crystal	symmetry	system	functional	remark	result	measured
Ti₃Se₂	#139	selenium-site phosphorus, 1 in 10	r²SCAN+D3(BJ)	-	lattice parameter a 3.346 Å; unit-cell parameter c 16.19 Å; average distance from the dopant site to its 5 nearest neighbors 2.465 Å; lattice volume change on a per-atom basis -0.723 %	-
bcc elemental tantalum(311) surface	-	6.4 Å film	vdW-DF2	-	density of electronic states g(E) within roughly 0.2 eV on either side of the Fermi level 1.283 states/eV per atom	-
vacancy-ordered double perovskite cesium hexachlorotellurate(IV)	-	-	HSE06 hybrid DFT	-	D_calc 3.256 g/cm³; average nearest-neighbor distance 2.819 Å; lattice parameter a 10.73 Å; Cs–neighbour distance averaged over the 12 closest atoms 3.798 Å	density 3.501 g/cm³ (K2PtCl6 type, 298 K, pycnometry in toluene), a = 10.47 Å (K2PtCl6 type (J1_1))
In₂PtSc(100) surface	#139	6.7 Å film	r2SCAN meta-GGA	-	average nearest-neighbor distance 2.861 Å; slab thickness d between the centres of the outermost atoms 4.960 Å; minimum nearest-neighbour distance 2.673 Å	-
AgZnPd₁₀	#12	-	HSE06 hybrid DFT	-	calculated energy band gap 0.00 eV	-
Zn₂BeTe₃(100) surface	#44	4.2 Å film	PBEsol+D3	doubtful: it includes the strain energy of another functional's geometry	surface energy per unit area 0.53 J/m²	-
Al₃CuPd₂(110) surface	#123	8.6 Å film	r2SCAN meta-GGA	-	surface energy per unit area 1.24 J/m²	-
ZnCu₂I₄	#111	neutral zinc-site vacancy, 28-atom cell	HSE06 hybrid DFT	-	calculated largest eigenvalue gap in the neighborhood of the Fermi level 2.802 eV; calculated energy gap between occupied and unoccupied states 0.000 eV	ZnCu2I4 (I-42m): band gap 3.1 eV (film, optical absorption)
zircon-type ytterbium vanadate(100) surface	-	10.5 Å film	r2SCAN meta-GGA	doubtful	IP 7.48 eV	-
VTe₄	#66	neutral tellurium-site vacancy, 30-atom cell	r2SCAN meta-GGA	-	average outward displacement of the defect's nearest neighbors -0.140 Å; largest displacement of a host atom 0.848 Å	-
Pt₃Rh	#123	platinum-site palladium (site 1 of 2), under +2.4% of biaxial strain in the (001) plane, 1 in 24	PET-OMat-S (machine-learned potential)	-	energy of substitution 0.01 eV	-
FeLaSi₂(001) surface	#63	8.0 Å film	MACE-MPA-0 (machine-learned potential)	-	surface energy per unit area 1.36 J/m²	-
FeAcNaH₆	#156	neutral hydrogen-site vacancy (site 2 of 2), 27-atom cell, from the pure elements	r2SCAN meta-GGA	-	E_f 1.44 eV	-
Sr2CoGe2O7	P-421m	neutral O vacancy (next to 1 Co and 1 Ge), 48-atom cell	RS-DDH	-	calculated largest eigenvalue gap in the neighborhood of the Fermi level 4.519 eV; calculated energy gap between occupied and unoccupied states 4.519 eV; total spin moment per cell 12 μB; max. atomic spin moment ms 2.618 μB	-
SnNiNb	#194	neutral tin antisite on the niobium site, 36-atom cell	HSE06 hybrid DFT	-	density of electronic states g(E) within roughly 0.4 eV on either side of the Fermi level 0.413 states/eV per atom	-
H2MnPO5	C2/c	N substituting for O (next to 1 P), 1 in 20	HSE06 hybrid DFT	not the ground state	lattice parameter a 6.762 Å; lattice parameter b 7.590 Å; unit-cell parameter c 7.418 Å; mean dopant–nearest-neighbour distance 1.588 Å; lattice volume change on a per-atom basis -1.705 %	-
Mo₆W₃Nb(010) surface	#11	8.9 Å film	HSE12s	-	density of electronic states g(E) within roughly 0.2 eV on either side of the Fermi level 0.611 states/eV per atom	-
Ga₄MoVZr	#119	-	HSE06 hybrid DFT	-	density of electronic states g(E) within roughly 0.4 eV on either side of the Fermi level 0.393 states/eV per atom; shear modulus (VRH average) 96.06 GPa; VRH-averaged elastic modulus E 239.4 GPa; ω_max(Γ) of the simulation cell 294.8 cm⁻¹; VRH Poisson's ratio 0.246; longitudinal sound velocity vl (polycrystalline) 6.028 km s⁻¹	-
Sr9In3O2	P-3m1	Ca substituting for Sr (12-fold site), 1 in 18	MACE-MPA-0 (machine-learned potential)	-	energy of substitution -0.07 eV	-
AgKC₂	#131	-	DFT (PBEsol)	-	me* 0.36 m0	-
AgPd₆Fe₂	#12	-	PET-OMat-S (machine-learned potential)	-	shear modulus (VRH average) 49.92 GPa; VRH-averaged elastic modulus E 134.0 GPa; VRH Poisson's ratio 0.342; longitudinal sound velocity vl (polycrystalline) 4.440 km s⁻¹; transverse acoustic velocity vT in polycrystalline form 2.175 km s⁻¹; Debye temperature (elastic) 294.9 K	-
Sc₆PTe₃Se₂	#12	scandium-site yttrium (site 2 of 2), 1 in 18	DFT (PBEsol)	-	density of electronic states g(E) within roughly 0.4 eV on either side of the Fermi level 0.468 states/eV per atom	-
Hg₃AsS₄Br	#186	mercury-site thallium, 1 in 12	SOGGA	doubtful	total spin moment per cell 0.334 μB; max. atomic spin moment ms 0.062 μB	-
FeN₂ (iron pernitride)	#58	-	optB86b-vdW	-	density of electronic states g(E) within roughly 0.4 eV on either side of the Fermi level 0.897 states/eV per atom	-
KHgTlTe	F-43m	-	r2SCAN meta-GGA	-	lattice parameter a 8.174 Å	-
Ga₇InTeSe₇	#156	selenium-site chlorine (site 3 of 7), 1 in 21	DD-RSH-CAM	doubtful	total spin moment per cell 1 μB	-
NiCo₃P₄	#6	-	DFT (PBEsol)	-	density of electronic states g(E) within roughly 0.4 eV on either side of the Fermi level 0.538 states/eV per atom	-
β-divanadium pentoxide	#11	-	MS1	-	calculated energy band gap 1.97 eV	V2O5 (orthorhombic Pmmn): optical gap 2.11 eV (powder, 300 K, UV-vis diffuse reflectance)
NiCo(001) surface	#12	15.1 Å film	DFT (PBEsol)	-	average nearest-neighbor distance 2.416 Å; slab thickness d between the centres of the outermost atoms 13.40 Å; minimum nearest-neighbour distance 2.387 Å	-
Ni₂Co₃Fe₂(100) surface	#12	3.8 Å film	r2SCAN meta-GGA	-	density of electronic states g(E) within roughly 0.2 eV on either side of the Fermi level 0.812 states/eV per atom; spin polarization P close to the Fermi level -62.33 %; max. atomic spin moment ms 3.222 μB	-
RbTlClBr	P4/mmm	neutral Tl vacancy, 32-atom cell, from the pure elements	r²SCAN+rVV10	-	E_f 2.39 eV	-
CaZn2GaAl	I-4m2	(100) surface, 6.1 Å film	HSE06 hybrid DFT	-	density of electronic states g(E) within roughly 0.2 eV on either side of the Fermi level 0.474 states/eV per atom	-